Simulation summary

With DFT-PBE, we obtain for TiNaRbF<sub>6</sub> in F-43m an average volume per atom of 17.1 Å³/atom.

With DFT (LDA), we obtain for Co2NBr in P3m1 (remark: doubtful) a magnetic moment of 0.31 μB per atom.

With HSEsol, we obtain for an ultrathin sheet of germanium monosulfide (ε<sub>yy</sub> = +2.4%, other strain components zero, y in-plane and ⊥ shortest lattice vector) a CBM depth below vacuum of 3.13 eV.

Calculations on cubic germanium monotelluride in Fm-3m with B3PW91 (remark: doubtful: the step to a band edge, which was taken from another method's bands, may not hold here) yield a calculated energy gap of 0.73 eV. Experiment gives GeTe (amorphous) an optical gap of 0.5 eV (300 K, photon energy where absorption coefficient is 100 cm-1, optical absorption).

Calculations on antiperovskite Co3SnC in Pm-3m (-2.4% biaxial strain in the (001) plane) with DFT-PBE yield a density of states within about 0.2 eV of the Fermi energy of 0.794 states/eV per atom, a spin polarization near the Fermi level of -12.63 %, a max. atomic spin moment m<sub>s</sub> of 0.617 Bohr magnetons, a strain energy per atom of 16.69 meV/atom and an average in-plane normal stress (+ tensile, − compressive) of -10.17 GPa.

Calculations on Zr<sub>2</sub>Hf<sub>3</sub>O<sub>10</sub> in I4/mmm (-1.5% biaxial strain parallel to (001)) with DFT-r2SCAN yield an average volume per atom of 10.5 Å³/atom.

With DFT (LDA), we obtain for SiGe<sub>3</sub>O<sub>8</sub> in Immm (-1% biaxial strain parallel to (001)) a calculated min. direct gap of 2.705 eV.

Calculations on Ba1 Ca1 Nb2 O6 in P4/mmm (+2.25% uniaxial strain along [100], other dimensions held) with DFT-r2SCAN yield a density of states within about 0.2 eV of the Fermi energy of 0.257 states/eV per atom, a strain energy per atom of 6.404 meV/atom and an applied uniaxial stress (σ > 0 for tension) of 6.837 GPa.

Calculations on W2Si in Ibam with AM05 yield an average volume per atom of 14.2 Å³/atom.

With DFT-PBE, we obtain for SnGeSi2O8 in Pm (+1% biaxial strain in the (010) plane) an average volume per atom of 9.7 Å³/atom.

Calculations on beta-silicon carbide with Tersoff (force field) yield an average volume per atom of 9.8 Å³/atom. In experiments on SiC (F-43m), the volume is 10.35 Å³/atom (diffraction).

With DFT-PBE, we obtain for BaSrHf2O6 in P4/mmm (+0.8% biaxial strain in the (001) plane) an average volume per atom of 14.6 Å³/atom.

With DFT-PBE, we obtain for VTaAl<sub>2</sub>O<sub>8</sub> in Cm (remark: doubtful: it includes the strain energy of another functional's geometry) a heat of formation of -2.76 eV/atom.

Calculations on ZnPbS<sub>2</sub> in P3m1 with DFT (LDA) yield a lowest optical-branch frequency at the BZ center (negative for an imaginary mode) of 27.32 cm^-1.

With DFT-PBE, we obtain for molybdenum diphosphide in C2/m (+3.38% shear deformation between [010] and [001]) a calculated energy gap of 0.00 eV. As measured, unstrained MoP2 (orthorhombic Cmc21) has a band gap of 0 eV (metallic, no gap).

Calculations on InAl<sub>5</sub>N<sub>4</sub>As<sub>2</sub> in Cm (+1.2% axial strain in the [001] direction) with PET-MAD-S 1.6 (machine-learned potential) yield a strain energy per atom of 0.941 meV/atom and an applied uniaxial stress (σ > 0 for tension) of 1.716 GPa.

Calculations on Pt4NiSi5 in P3m1 with DFT-PBE yield a lattice parameter along the a axis of 3.785 Å, a c-axis length of 12.91 Å, a mass per unit volume of 10.16 g/cm^3 and a mean nearest-neighbour (NN) spacing of 2.403 Å.

With DFT-PBEsol, we obtain for Na4Mg2SeS3 in Fmm2 an average volume per atom of 25.3 Å³/atom.

Calculations on an ultrathin sheet of SnPtS<sub>4</sub> with DFT-PBE yield an ionization energy of 6.11 eV.

Calculations on InSc2F9 in Cmmm with DFT-PBEsol yield a calculated min. direct gap of 5.864 eV.

Calculations on chalcopyrite copper gallium telluride (lattice fixed to that of CuAlTe<sub>2</sub>) with DFT-PBEsol yield an incompressibility of 56 GPa. Experimentally, unstrained CuGaTe2 (chalcopyrite, I-42d) has a bulk modulus of 44 GPa.

With PET-OMat-S+D3(BJ) (machine-learned potential), we obtain for ScLuB<sub>2</sub>S<sub>6</sub> in R-3 an incompressibility of 75 GPa.

With DFT-r2SCAN, we obtain for Hg<sub>2</sub>SrPAs in P4mm an average volume per atom of 28.2 Å³/atom.

With DFT-PBE, we obtain for TiHfSi<sub>2</sub>O<sub>8</sub> in I-4m2 a lattice parameter along the a axis of 6.501 Å, a c-axis length of 5.964 Å, a mass per unit volume of 5.409 g/cm^3, a mean nearest-neighbour (NN) spacing of 1.710 Å, a shortest bond length from Hf to its first coordination sphere of 2.092 Å and a longest Hf–X distance (X = first-shell neighbor) of 2.266 Å.